Simulation summary

DFT-PBE predicts that a (111) film of La3In (≈9-Å-thick layer) has an average DOS within approximately ±0.2 eV of the Fermi level of 1.393 states/eV per atom. DFT-PBE gives a (111) film of NiAs2 (≈10-Å-thick layer) (remark: doubtful) an average DOS within approximately ±0.2 eV of the Fermi level of 0.454 states/eV per atom. DFT-PBE gives ZrN in P63/mmc an average DOS within approximately ±0.2 eV of the Fermi level of 0.278 states/eV per atom. DFT-PBE gives the (010) surface of WPdSi in Pnma (7.3 Å film) an average DOS within approximately ±0.2 eV of the Fermi level of 0.486 states/eV per atom. DFT-PBEsol gives Pt3TeSSe4 in Cm an average DOS within approximately ±0.2 eV of the Fermi level of 0.262 states/eV per atom. AM05 predicts that the (100) NiZrP2 surface in P4/nmm (5.4 Å thick) has an average DOS within approximately ±0.2 eV of the Fermi level of 0.649 states/eV per atom. r²SCAN+D3(BJ)-ATM predicts that the (10-10) surface of Pt2Al3 in P-3m1 (3.6 Å film) has an average DOS within approximately ±0.2 eV of the Fermi level of 0.487 states/eV per atom. DFT-PBEsol gives Co in Fm-3m an average DOS within approximately ±0.2 eV of the Fermi level of 1.124 states/eV per atom, an average Fermi velocity of 3.850 10⁵ m/s, a near-EF spin polarization of -73.16 % and a largest local magnetic moment (spin contribution) of 1.691 μB. In the lab, Co (cubic close-packed (fcc), nanocrystalline, Fm-3m) shows an ordered moment of 1.8 μB (film, 21.6 nm, for Co, 300 K, SQUID magnetometry). DFT-PBEsol gives the (010) Sn2Si2Ge3C surface in Cm (7.8 Å thick) an average DOS within approximately ±0.2 eV of the Fermi level of 0.336 states/eV per atom. DFT-PBEsol gives the (110) Fe2CoAu surface in Pmmm (8.5 Å thick) an average DOS within approximately ±0.2 eV of the Fermi level of 0.967 states/eV per atom, a near-EF spin polarization of -67.78 % and a largest local magnetic moment (spin contribution) of 2.738 μB. DFT-PBEsol gives the (110) rutile WO2 surface in P42/mnm (14.0 Å thick) an average DOS within approximately ±0.2 eV of the Fermi level of 0.324 states/eV per atom. DFT-PBEsol predicts that a (10-10) film of CV2 (about 10 Å thick, with Nb for the outermost V) has an average DOS within approximately ±0.2 eV of the Fermi level of 0.745 states/eV per atom, a near-EF spin polarization of -2.53 % and a largest local magnetic moment (spin contribution) of 0.031 μB. DFT-PBE predicts that the (10-11) Sn4P3 surface in R-3m (3.5 Å thick) (remark: doubtful) has an average DOS within approximately ±0.2 eV of the Fermi level of 0.297 states/eV per atom. optB86b-vdW gives SbVSe4 in P2/m an average DOS within approximately ±0.2 eV of the Fermi level of 0.573 states/eV per atom, a near-EF spin polarization of 42.18 % and a largest local magnetic moment (spin contribution) of 0.679 μB. DFT (r2SCAN) predicts that the (111) beta-W surface (5.5 Å thick) has an average DOS within approximately ±0.2 eV of the Fermi level of 0.998 states/eV per atom. DFT-PBE predicts that a (0001) film of K (thickness of about 8 Å, with substitution of the outermost K by Na) has an average DOS within approximately ±0.2 eV of the Fermi level of 0.811 states/eV per atom.